Simulation summary

MoTa2N3 (P-6m2, hexagonal), neutral molybdenum monovacancy, 24-site supercell
functional: r2SCAN
density of states within about 0.4 eV of the Fermi energy: 0.296 states/eV per atom

oP10-chromium tetraboride, (001)-oriented surface, t_film = 8.5 Å
functional: MACE-MPA-0 (machine-learned potential)
surface formation energy: 2.8 J/m²

Ruddlesden-Popper distrontium titanate (I4/mmm, tetragonal), lutetium on the strontium site, 1 of 10 replaced
functional: WC
theoretical max. energy gap near EF: 2.345 eV
theoretical E_gap (HOMO-LUMO): 0.000 eV
experimental value: Sr2TiO4 (I4/mmm): optical gap = 3.46 eV (from a Tauc plot for an indirect gap, at an unstated temperature, by diffuse reflectance, on a powder)

AlYC (Cmcm, orthorhombic), (110)-oriented surface, t_film = 16.2 Å
functional: PET-OMAD-S (machine-learned potential)
surface formation energy: 2.1 J/m²